According to SevenNet-0 (machine-learned potential), calcium ferrite (CaFe2O4) in Cmcm, No. 63 (+1% uniaxial strain along [001]) has an energy difference ΔE with respect to the unstrained lattice of 0.621 meV/atom and a tension-positive uniaxial stress of 1.784 GPa. According to PBEsol, hexagonal close-packed nickel (+0.8% uniaxial strain along [1-100]) has a volume per atom of 10.4 Å3/atom. In experiments on unstrained Ni (Fm-3m), the volume is 10.94 Å³/atom (diffraction). At the revPBE level, intermetallic TiCoCuAl in Pmmm, No. 47 shows an E_form of -0.29 eV per atom. According to r2SCAN+D3(BJ), potassium sulfide (K2S) in Fm-3m, No. 225 (remark: without LO-TO splitting) has a highest-frequency Γ mode without LO–TO splitting of 179 cm⁻¹. According to PBEsol, Hf2NbTiO8 (hafnium niobium titanium oxide) in P-42m, No. 111 (+0.75% biaxial strain in the (001) plane) (remark: doubtful: the cells may be in different spin or electronic states, so their differences needn't come from the stated change) has a lattice constant c of 4.922 Å, a theoretical density of 8.210 g/cm^3, a mean nearest-neighbor separation of 1.958 Å, a minimum first-shell coordination distance d_min of Ti of 1.873 Å, a maximum distance from Ti to its first-shell neighbors of 1.873 Å and an out-of-plane strain ε⊥ for the (001) orientation of -0.796 %. At the MACE-MPA-0 (machine-learned potential) level, Ga6PN5 in P31m, No. 157 (+1% biaxial strain in the (0001) plane) shows an energy difference ΔE with respect to the unstrained lattice of 2.026 meV/atom and an avg. in-plane stress (+ = tension) of 2.424 GPa. At the revPBE level, BaCaZr2O6 (barium calcium zirconium oxide) in Cmmm, No. 65 (remark: doubtful: it includes the strain energy of another functional's geometry) shows a relative energy E_rel (reference: Imm2 structure) of 28.90 meV/atom. According to PBEsol, Hf3Zr2C5 (hafnium zirconium carbide) in R-3m, No. 166 (+1% uniaxial strain along [0001]) has a volume per atom of 12.5 Å3/atom. According to r2SCAN+rVV10, LaPbAlNbO6 in F-43m (-4.5% biaxial strain in the (001) plane, other dimensions held) has a density of states within about 0.2 eV of the Fermi energy of 0.445 states/eV per atom. At the CHGNet 0.3.0 (machine-learned potential) level, L12 FeNi3 (+2% biaxial strain in the (001) plane) shows an energy difference ΔE with respect to the unstrained lattice of 2.239 meV/atom and an avg. in-plane stress (+ = tension) of 1.573 GPa. At the PBEsol level, KLaCrO3 in Imm2 (on the lattice of KYCrO3) shows a density of states within about 0.2 eV of the Fermi energy of 0.431 states/eV per atom, a spin polarization ratio near the Fermi energy of 69.04 % and a maximum spin magnetic moment on a single atom of 2.037 Bohr magnetons. According to optB88-vdW, HfTiWSi6 (hafnium titanium tungsten silicide) in P2, No. 3 has a volume per atom of 14.8 Å3/atom. According to PBE+D3(BJ), MoVS2Se2 in P-6m2 (-1.2% biaxial strain in the (0001) plane) has an out-of-plane strain ε⊥ for the (0001) orientation of 0.479 %. At the PBEsol level, CsSnClI2 in Pmmm, No. 47 (+0.5% biaxial strain in the (001) plane) shows a volume per atom of 40.9 Å3/atom. According to MACE-MPA-0 (machine-learned potential), IrCoCu2Al4 in Cmm2 (+1.5% uniaxial strain along [010]) has an energy difference ΔE with respect to the unstrained lattice of 2.308 meV/atom and a tension-positive uniaxial stress of 3.822 GPa. At the PBEsol level, GeSc2Se2Te2 in I-4m2, No. 119 (+1.5% biaxial strain in the (001) plane) shows an energy difference ΔE with respect to the unstrained lattice of 5.375 meV/atom and an avg. in-plane stress (+ = tension) of 2.222 GPa.